monoclinic In2Ga6N7Sb (Pm, monoclinic), neutral gallium antisite on the indium site (Ga_In) (2-fold site), supercell size: 32 atoms by HSE06 -> near-Fermi-level density of states (DOS, window half-width ≈ 0.4 eV) 0.085 states/eV per atom
tetragonal Ga6P5As (P-4m2, tetragonal), substitutional sulfur impurity at the phosphorus site (S_P) (site 3 of 3), site fraction 1/20 by HSE06 (remark: doubtful: it includes the strain energy of another functional's geometry) -> substitutional energy 0.95 eV
SrZnO2 (P3121) by GGA-PBEsol -> B0 101 GPa
tetragonal Ti4WIn3 (P4/mmm, tetragonal), neutral indium antisite on the tungsten site (In_W), supercell size: 32 atoms by r2SCAN+SOC -> near-Fermi-level density of states (DOS, window half-width ≈ 0.4 eV) 0.704 states/eV per atom
orthorhombic TiRuGe (Pnma, orthorhombic) by r2SCAN+SOC -> near-Fermi-level density of states (DOS, window half-width ≈ 0.4 eV) 0.458 states/eV per atom
Zr4N5, (100) thin film, ~11 Å thick, outermost N replaced by O by HSE06 -> computed bandgap energy 0.00 eV
cubic PtAg3 (Pm-3m, cubic), substitutional nickel impurity at the platinum site (Ni_Pt), site fraction 1/8 by r2SCAN+rVV10 -> near-Fermi-level density of states (DOS, window half-width ≈ 0.4 eV) 0.403 states/eV per atom
tetragonal Ac4Cu4O4Se3S (I4mm, tetragonal) by MACE-MPA-0 (machine-learned potential) -> average volume per atom 19.6 A^3/atom
Y4N2SSe2 (C2/m) by r²SCAN -> crystal density 4.752 g/cc, nearest-neighbor distance averaged over all atoms 2.389 angstrom, lattice parameter along the a axis 13.26 angstrom, cell parameter along the b axis 3.904 angstrom, c 10.07 angstrom, interaxial angle β in the conventional cell 129.7 degrees
rhombohedral Eu2PI (R-3m, rhombohedral), neutral vacancy on the europium sublattice (V_Eu), supercell size: 28 atoms by r²SCAN -> electron spin polarization in an energy window around EF 99.99 %, M_tot per cell 89 μB, maximum local spin moment 6.828 μB
rock salt hafnium mononitride by optB86b-vdW -> near-Fermi-level density of states (DOS, window half-width ≈ 0.4 eV) 0.299 states/eV per atom
trigonal AuCu2InSn4 (10-10) surface (P-3m1, trigonal), thickness t = 11.3 Å by HSE03 (remark: doubtful: it includes the strain energy of another functional's geometry) -> E_surf 0.55 J m-2
Hf2VZn (P4/mmm), (110) surface, 16.2 Å film by GGA-PBEsol (remark: doubtful) -> nearest-neighbor distance averaged over all atoms 2.741 angstrom, height difference between the highest and lowest nuclei in the film 13.94 angstrom, shortest interatomic distance d_min 2.625 angstrom
orthorhombic WNiSi (001) surface (Pnma, orthorhombic), thickness t = 13.9 Å by r2SCAN+rVV10 (remark: doubtful: it includes the strain energy of another functional's geometry) -> E_surf 3.11 J m-2
tetragonal In4GaAs4Sb (100) surface (I-4m2, tetragonal), thickness t = 6.5 Å by HSE06 -> computed lowest direct band-gap energy E_dir 0.969 eV
tetragonal YCo4Ga8 (I4/mmm, tetragonal), neutral hydrogen interstitial (H_i), supercell size: 26 atoms by r²SCAN -> maximum atomic displacement in the host lattice 0.100 angstrom
trigonal InBi4Te7 (P-3m1, trigonal) by HSE06+D3(BJ) -> near-Fermi-level density of states (DOS, window half-width ≈ 0.4 eV) 0.187 states/eV per atom, VRH shear modulus G 20.94 GPa, E_VRH 54.41 GPa, elastic stiffness constant C11 74.05 GPa, elastic stiffness constant C12 32.00 GPa, elastic stiffness constant C13 33.51 GPa
VMoIr6 (P-6m2) by LDA (remark: doubtful: it includes the strain energy of another functional's geometry) -> E_f -0.43 eV per atom
MnRhAsO (P4/nmm) by BEEF-vdW -> near-Fermi-level density of states (DOS, window half-width ≈ 0.4 eV) 0.297 states/eV per atom, maximum local spin moment 4.039 μB
Fe4Al3 (I4/mmm), (101) surface, 8.7 Å film by r²SCAN -> workfunction 3.97 eV
monoclinic AuCuNi3Sn2 (010) surface (Cm, monoclinic), thickness t = 7.8 Å by r²SCAN -> near-Fermi-level density of states (DOS, window half-width ≈ 0.2 eV) 0.639 states/eV per atom
tetragonal In4Sn5 (I4/mmm, tetragonal), neutral vacancy on the tin sublattice (V_Sn) (next to 8 In and 4 Sn), 27-atom supercell, In-rich conditions by PET-OMat-S (machine-learned potential) -> defect formation energy 0.31 eV
CaY3, (0001) film, about 11 Å thick ({0001} on the underlying hexagonal axes) by LDA+SOC -> near-Fermi-level density of states (DOS, window half-width ≈ 0.2 eV) 2.543 states/eV per atom
orthorhombic Mg2TiSiN4 (Pmn2_1, orthorhombic), neutral vacancy on the silicon sublattice (V_Si), supercell size: 32 atoms by GGA-PBEsol -> computed widest DOS gap near the Fermi level EF 2.263 eV, computed energy of the lowest unoccupied state relative to the highest occupied state 0.000 eV
zinc aluminate spinel, substitutional cadmium impurity at the aluminum site (Cd_Al), site fraction 1/16 by r2SCAN+rVV10 -> M_tot per cell 1 μB, maximum local spin moment 0.119 μB
LaIrZn11 (P-1), neutral Zn vacancy (next to 1 Ir, 1 La and 12 Zn), 26-atom cell by r²SCAN -> near-Fermi-level density of states (DOS, window half-width ≈ 0.4 eV) 0.359 states/eV per atom
cubic Zr3V3C (Fd-3m, cubic), substitutional bismuth impurity at the vanadium site (Bi_V) (site 2 of 2), site fraction 1/12 by GGA-PBEsol -> near-Fermi-level density of states (DOS, window half-width ≈ 0.4 eV) 1.169 states/eV per atom
cubic ZrBi (P2_13, cubic), neutral nitrogen interstitial (N_i), 32-atom supercell, Zr-rich conditions by SevenNet-l3i5 (machine-learned potential) -> defect formation energy -1.68 eV
monoclinic Y3Sc2AlN6 (C2/m, monoclinic) by r2SCAN+rVV10 -> orientationally averaged effective hole mass (harmonic average) 0.406 m₀
monoclinic Ti3Se4 (010) surface (C2/m, monoclinic), thickness t = 6.9 Å by HSE06 -> computed bandgap energy 0.00 eV [experiment: bulk Ti3Se4 (C2/m): band gap 0 eV (metallic, no gap)]
IrNiSe4 (C2/m) by BEEF-vdW -> near-Fermi-level density of states (DOS, window half-width ≈ 0.4 eV) 0.523 states/eV per atom
cubic Sc4Os7Ge6 (Im-3m, cubic), substitutional titanium impurity at the scandium site (Ti_Sc), site fraction 1/8 by SOGGA -> substitutional energy 0.35 eV